Simulation summary

LDA predicts that WC-type HfS has a calculated bandgap energy of 0.00 eV.

PBEsol+D3(BJ) gives a neutral indium self-interstitial (In_i) in Al3In4PAs6 (space group R3m, no. 160) (pure-element reservoirs, 42-atom supercell) (remark: doubtful: it includes the strain energy of another functional's geometry) an energy of formation of 2.53 eV.

PBEsol gives Hf2Zr5MoC4N4 (space group Cm) (far pair) (remark: doubtful: the reference from which the result counts may be unsound) a pair interaction energy E_int (negative values indicate attraction) of 0.536 eV.

HSE06 predicts that W2MoGe3Si3 (space group Amm2, no. 38) has an electronic DOS in a window of about ±0.4 eV centered on the Fermi energy of 0.091 states/eV per atom.

PBEsol predicts that a neutral phosphorus vacancy defect (v_P) in SnCa4P (space group P4/mmm, no. 123) (supercell of 24 atoms) has an electronic DOS in a window of about ±0.4 eV centered on the Fermi energy of 0.471 states/eV per atom.

HSEsol predicts that AlAgSe2 (space group P3m1, no. 156) has a calculated direct gap Eg,dir of 1.901 eV. As measured, AlAgSe2 (chalcopyrite, I-42d) has a band gap of 2.55 eV.

HSE06 predicts that hafnium at the titanium position (Hf_Ti) (site 2 of 2) in Ti4LaCa3O12 (space group Pm, no. 6) (1 out of 8) has an electronic DOS in a window of about ±0.4 eV centered on the Fermi energy of 0.174 states/eV per atom.

r²SCAN predicts that the (10-10) surface of Rh3IrMg4 (space group R-3m, no. 166) (3.8 Å thick film) has an electron work function of 3.16 eV.

SevenNet-l3i5 (machine-learned potential) predicts that CoCuLuP2 (space group F222, no. 22) has an average volume per atom of 14.0 Å^3/atom.

r²SCAN+D3(BJ) gives a neutral Ti-on-Zr antisite in Zr2TiSn2Se10 (space group C2/m) (30-atom cell, from the pure elements) an energy of formation of 0.89 eV.

HSE06+D3(BJ) predicts that germanium at the bismuth position (Ge_Bi) in Bi2SrO4 (space group R-3m, no. 166) (1 out of 8) (remark: doubtful) has a calculated largest eigenvalue gap in the neighborhood of the Fermi level of 1.401 eV, a total spin moment per cell of 0.500 μB and a maximum atom-resolved spin moment of 0.073 μB.

HSE06+D3(BJ) gives SiTe (space group C2) a calculated bandgap energy of 0.77 eV. When SiTe (amorphous) is measured, the optical gap is 1.24 eV (mobility edge to mobility edge transition, pump-probe reflectivity).

r²SCAN gives Y4SbBi3 (space group P2/c) a formation energy of -1.21 eV/atom.

v2-sregTM predicts that a neutral N interstitial in ZrPd14Bi (space group P4/mmm) (32-atom cell) has an electronic DOS in a window of about ±0.4 eV centered on the Fermi energy of 0.896 states/eV per atom.

HSE06 gives tellurium at the silver position (Te_Ag) in AlAgS2 (space group P3m1, no. 156) (1 out of 9) a calculated largest eigenvalue gap in the neighborhood of the Fermi level of 2.068 eV and a calculated HOMO-LUMO gap of 0.000 eV. When undoped AlAgS2 (I-42d) is measured, the band gap is 3.13 eV (single crystal, room-temperature gap).

r²SCAN predicts that the (001) surface of Ni4YbAs2 (space group P4_2/mnm, no. 136) (5.5 Å thick film) has an electron work function of 4.04 eV.

PBEsol predicts that a neutral silicon antisite on the tin site (Si_Sn) in ordered Ti2Sn0.5Si0.5N (space group P-6m2, no. 187) (pure-element reservoirs, 32-atom supercell) has an energy of formation of -0.39 eV.

r²SCAN+D3(BJ) predicts that tellurium at the sulfur position (Te_S) (site 2 of 2) in ordered AlSCl0.5Br0.5 (space group Cm, no. 8) (1 out of 12) has an energy of substitution of 1.49 eV.

PBEsol gives the (10-10) surface of Ga6Cu3La2 (space group P-62m, no. 189) (6.6 Å thick film) an electronic DOS in a window of about ±0.2 eV centered on the Fermi energy of 0.739 states/eV per atom.

r²SCAN+rVV10 gives ordered PtS0.5SeTe0.5 (space group P2_1, no. 4) an average interlayer spacing of 4.271 angstrom.

PBEsol+SOC predicts that the (001) surface of AmP (space group Fm-3m, no. 225) (16.8 Å thick film) has an electron work function of 3.66 eV.

PET-OMat-S (machine-learned potential) predicts that Pt2CuTi2 (space group Fmm2, no. 42) has an average volume per atom of 15.0 Å^3/atom.

HSE06 predicts that BiCdBaF (space group P4/nmm, no. 129) has a calculated direct gap Eg,dir of 0.780 eV.

r²SCAN predicts that the (11-20) surface of Ni3Pt (space group R-3m, no. 166) (6.5 Å thick film) has a calculated bandgap energy of 0.00 eV.

PBEsol predicts that the (110) surface of Zn2MnN3 (space group Cmc2_1, no. 36) (9.4 Å thick film) (remark: not the ground state) has a surface energy σ of 1.51 J/m^2.

HSE06 gives a neutral palladium vacancy defect (v_Pd) (next to 6 Cu and 6 Pd) in Cu4Pd5 (space group I4/mmm, no. 139) (supercell of 27 atoms) an electronic DOS in a window of about ±0.4 eV centered on the Fermi energy of 0.410 states/eV per atom.

r²SCAN gives a substitutional lanthanum atom (La_W) in W (doped with 3.12% lanthanum) a lattice parameter a of 3.185 angstrom, a ⟨dNN⟩ (dopant site, 8-fold coordination) of 2.798 angstrom and an atomic volume change ΔΩ/Ω0 of 1.552 %.

r²SCAN+SOC gives the (100) surface of Mo4Ta5 (space group I4/mmm, no. 139) (9.6 Å thick film) an electron work function of 4.01 eV.

PBEsol predicts that the (010) surface of MgZn3SSe3 (space group Cm) (10.0 Å film) has a surface energy σ of 0.42 J/m^2.

HSE06 gives the (100) surface of Y2CuTe (space group Cmcm) (8.1 Å film) a calculated bandgap energy of 0.00 eV.

r²SCAN predicts that a neutral Ge vacancy (site 7 of 9) in Ge9Si2C (space group P3m1) (48-atom cell) has an average outward movement of the atoms coordinating the defect site of -0.013 angstrom and a maximum host-atom displacement Δr_max of 0.458 angstrom.

r²SCAN predicts that vanadium at the chromium position in CrO2F2 (space group P2_1/c, no. 14) (1 out of 8) has a total spin moment per cell of 1 μB and a maximum atom-resolved spin moment of 0.620 μB.